Computed values

With BLYP, we obtain for cubic SrF2 (space group Fm-3m) a ΔHf of -4.09 eV per atom. In the lab, it shows a formation enthalpy of -1215 kJ/mol (298 K).
With DFT (PBE), we obtain for CdI2-type CoI2 a spin moment per Co atom of 1.29 Bohr magnetons.
Calculations on Ca10Ge16B6O51 (space group Pba2) with B3LYP yield a ΔHf of -2.38 eV per atom.
With optB86b-vdW, we obtain for α-SrAl2O4 a computed smallest valence-to-conduction band separation at the same k-point of 4.35 eV. Experimentally, SrAl2O4 (P21) has an optical gap of 6.5 eV (onset of fundamental absorption in VUV spectra).
Calculations on ilmenite-type CoTiO3 with DFT (PBEsol) (remark: without LO-TO splitting) yield a highest optical phonon frequency at Γ of 647 cm⁻¹. Experimentally, it has a highest zone-centre phonon of 695 cm⁻¹ (powder, Raman spectroscopy).
With r2SCAN+rVV10, we obtain for honeycomb Na2IrO3 a spin moment per Ir atom of 0.45 Bohr magnetons. Experiment gives Na2IrO3 (C2/m) an ordered moment of 0.22 μB (single crystal, for Ir, single-crystal neutron diffraction).
With HSEsol, we obtain for γ'-MoC an elastic modulus C33 of 537 GPa, an elastic modulus C44 of 155 GPa and an elastic modulus C66 of 208 GPa.
Calculations on Mg7Si4O14(OH)2 (space group C2) with vdW-DF3-opt2 yield a bulk elastic modulus of 140 GPa. Experimentally, Mg1.75SiH0.5O4 (alloy, hydrous wadsleyite, Imma) has a bulk modulus of 153 GPa (single crystal, 298 K, K0' fixed at 4, X-ray diffraction).
With optB88-vdW, we obtain for defect chalcopyrite ZnGa2Se4 (space group I-4) a cell volume per atom of 24.6 Å3/atom.
With BEEF-vdW, we obtain for orthorhombic Ag2SO4 (space group Fddd) a cell volume per atom of 14.9 Å3/atom. Measurements on it find a volume of 13.40 Å³/atom (diffraction).
With RPBE, we obtain for CsPbI2Br (space group Pnma) a computed smallest valence-to-conduction band separation at the same k-point of 2.06 eV.
Calculations on face-centered cubic Pt with PBE+D3 yield a compressional wave velocity vp of 4.10 km s⁻¹, a transverse elastic wave velocity of 1.71 km s⁻¹ and a Debye temperature θD of 232 K. Experiment gives it a longitudinal speed of sound of 4.08 km/s (ultrasonic), a transverse speed of sound of 1730 m/s (293 K) and a Debye temperature of 226 K (from elastic constants, derived from measured sound speeds).
Calculations on Ba5In4Te4S7 (space group Imm2) with optB86b-vdW yield a length of lattice vector a of 4.388 angstrom, a cell length b of 39.012 angstrom and a unit-cell edge length c of 7.340 angstrom. In experiments on it, a = 4.376, b = 39.11, c = 7.345 Å (293 K, diffraction, on the paper's own axes).
With revTPSS, we obtain for rock-salt SrSe (space group Fm-3m) (remark: without LO-TO splitting) a highest optical phonon frequency at Γ of 135 cm⁻¹. When it is measured, the zone-centre TO phonon is 141 cm⁻¹.
With PBE0, we obtain for palmierite-type Sr3(PO4)2 an elastic modulus C33 of 186 GPa, an elastic modulus C44 of 41.5 GPa and an elastic modulus C66 of 41.5 GPa.
Calculations on orthorhombic CuGeO3 (space group Pmma) with DFT (LDA) (remark: of the electrons alone, at long wavelengths) yield a refractive index of 2.77 and an optical anisotropy Δn of 1.32.
Calculations on natisite-type Li2TiGeO5 with r2SCAN0 yield a cell volume per atom of 10.5 Å3/atom.
Calculations on cubic pyrochlore AgSbO3 with HSE06, corrected for spin-orbit coupling yield a computed energy band gap of 2.05 eV. Experimentally, AgSbO3 (Fd-3m) has a band gap of 2.3 eV (powder, spectroscopic ellipsometry).
Calculations on LiIn (space group Fd-3m) with revPBE+D3 yield a compressional wave velocity vp of 3.40 km s⁻¹, a transverse elastic wave velocity of 1.67 km s⁻¹ and a Debye temperature θD of 189 K.
Calculations on hexagonal close-packed Ru with revPBE+D3 yield a bulk elastic modulus of 344 GPa. As measured, Ru (P63/mmc) has a bulk modulus of 320.8 GPa (298 K, isothermal).
With PBE+D3, we obtain for bcc Na a cell volume per atom of 34.0 Å3/atom. As measured, Na (Im-3m) has a volume of 39.49 Å³/atom (293 K, diffraction).
With LAK, we obtain for KAg2SbS3 (space group P-1) a cell volume per atom of 26.6 Å3/atom. In experiments on KAg2SbS3 (P-1), the volume is 24.70 Å³/atom (293 K, diffraction).
With DFT (PBE), we obtain for defect chalcopyrite HgGa2Se4 a length of lattice vector a of 5.876 angstrom and a unit-cell edge length c of 11.010 angstrom. Experimentally, it has a = 5.715, c = 10.78 Å (defect chalcopyrite, 298 K).
With DFT (LDA), we obtain for Cs2MgSn3Se8 (space group P212121) a length of lattice vector a of 7.741 angstrom, a cell length b of 12.235 angstrom and a unit-cell edge length c of 18.088 angstrom. In the lab, Cs2MgSn3Se8 (P212121) shows a = 7.905, b = 12.766, c = 18.474 Å (293 K, diffraction, on the paper's own axes).
With optB86b-vdW, we obtain for CaMgSi (space group Pnma) a length of lattice vector a of 7.414 angstrom, a cell length b of 4.408 angstrom and a unit-cell edge length c of 8.257 angstrom. Experimentally, it has a = 7.482, b = 4.432, c = 8.313 Å (on the paper's own axes).
With vdW-DF-cx, we obtain for B2 MgAg (space group Pm-3m) a length of lattice vector a of 3.296 angstrom. Measurements on it find a = 3.302 Å (diffraction).
With DFT (LDA), we obtain for AlB2-type HfB2 (space group P6/mmm) an isotropic shear modulus of 264 GPa, an isotropic Young's modulus of 600 GPa, a Poisson's ratio of a randomly oriented polycrystal of 0.137, an elastic modulus C11 of 646 GPa, an elastic modulus C12 of 72.0 GPa and an elastic modulus C13 of 140 GPa. Measurements on it find a shear modulus of 236 GPa (hexagonal, average shear modulus), a Young's modulus of 500 GPa (AlB2 type) and a Poisson's ratio of 0.12 (polycrystal).
With LAK, we obtain for 1T-ZrSe2 (remark: without LO-TO splitting) a highest optical phonon frequency at Γ of 245 cm⁻¹.
Calculations on OsGe2 (space group C2/m) with SCAN yield a cell volume per atom of 15.4 Å3/atom.
Calculations on Sc2Co (space group I4/mcm) with BLYP yield a spin moment per Sc atom of 0.00 Bohr magnetons and a spin moment per Co atom of 0.00 Bohr magnetons.
With BLYP, we obtain for Cu2ZnSiS4 (space group Pmn21) a length of lattice vector a of 7.529 angstrom, a cell length b of 6.610 angstrom and a unit-cell edge length c of 6.280 angstrom. Experiment gives Cu2ZnSiS4 (Pmn21) a = 7.437, b = 6.4, c = 6.139 Å (296 K, diffraction, on the paper's own axes).
With RPBE, we obtain for spinel HgIn2S4 a ΔHf of -0.37 eV per atom.